First-principles data

| Compound | Space group | System | Theory | Remark | Result | observed |
|---|---|---|---|---|---|---|
| PtAgO2 | P2/m | - | PBEsol | - | calculated Eg^dir 0.743 eV | - |
| orthorhombic intermetallic CoPt2Cu4(010) | Immm | slab thickness = 5.4 Å | PBEsol | - | electronic DOS in a window of about ±0.2 eV centered on the Fermi energy 0.981 states/eV per atom; spin polarisation near the Fermi level -55.45 %; maximum site-projected spin moment 2.000 μB | - |
| trigonal U2PN2 | P-3m1 | selenium incorporated on the phosphorus sublattice, 1 of 6 replaced | PBEsol | - | cell parameter a 3.744 Å; lattice parameter c 6.454 Å; mean distance between the dopant and its 6 nearest neighbours 2.864 Å; change in cell volume per atom 0.983 % | - |
| tetragonal rubidium scandium silver fluoride Rb2ScAgF6 | I4/mmm | oxygen incorporated on the fluorine sublattice, 1 of 18 replaced | PBEsol | doubtful: the moment doesn't fit the electron count, so bands are partly filled on this k-mesh | net magnetic moment of the simulation cell (spin only) 0.845 μB; maximum site-projected spin moment 0.372 μB | - |
| monoclinic tungsten boride WB | C2/c | selenium incorporated on the boron sublattice, 1 of 14 replaced | r²SCAN+SOC | - | electronic DOS in a window of about ±0.4 eV centered on the Fermi energy 0.362 states/eV per atom | - |
| cubic intermetallic Nb3Rh | Pm-3n | hafnium incorporated on the niobium sublattice, 1 of 24 replaced | r2SCAN | - | cell parameter a 5.156 Å; mean distance between the dopant and its 14 nearest neighbours 3.013 Å; change in cell volume per atom 0.466 % | - |
| Cr9Co2Ir | Immm | - | PBEsol | - | electronic DOS in a window of about ±0.4 eV centered on the Fermi energy 1.168 states/eV per atom; spin polarisation near the Fermi level -0.21 %; maximum site-projected spin moment 1.129 μB; ΔH_mix relative to Cr3Ir (Immm) and Cr3Co (Immm) 0.682 meV/atom | - |
| Ca2Ru2O7 | I41/amd | In substituting for Ru, 1 in 8 | PET-MAD-S 1.6 (machine-learned potential) | - | substitution energy E_sub -0.11 eV | - |
| Ti3Pt2Ga | P4/mmm | Ge substituting for Ga, 1 in 4 | HSE06 | - | substitution energy E_sub -0.07 eV | - |
| trigonal intermetallic RhCu3Al6 | P3m1 | - | HSE06 | - | electronic DOS in a window of about ±0.4 eV centered on the Fermi energy 0.155 states/eV per atom | - |
| ZrTa2Fe3 | P4/mmm | - | SevenNet-l3i5 (machine-learned potential) | - | heat of formation -0.26 eV/atom | - |
| tetragonal intermetallic MgTmSn | I4/mmm | - | r2SCAN | - | electronic DOS in a window of about ±0.2 eV centered on the Fermi energy 1.236 states/eV per atom; spin polarisation near the Fermi level -72.46 %; maximum site-projected spin moment 1.516 μB | ordered moment = 6.73 μB (for Tm, 2 K, neutron powder diffraction) |
| rhombohedral lanthanum titanium oxide La4Ti3O12 | R-3 | indium incorporated on the titanium sublattice (site 2 of 2), 1 of 6 replaced | SevenNet-0 (machine-learned potential) | - | substitution energy E_sub 6.18 eV | - |
| KSmF4 | Pnma | - | PBEsol | - | maximum site-projected spin moment 4.864 μB | - |
| KCu2NbSe4 | Pm | Sb substituting for Se (next to 1 Cu and 1 Nb), 1 in 16 | r2SCAN | - | net magnetic moment of the simulation cell (spin only) 1 μB; maximum site-projected spin moment 0.253 μB | - |
| orthorhombic WSi2C3(010) | Imm2 | slab thickness = 19.1 Å | r2SCAN | - | workfunction 5.33 eV | - |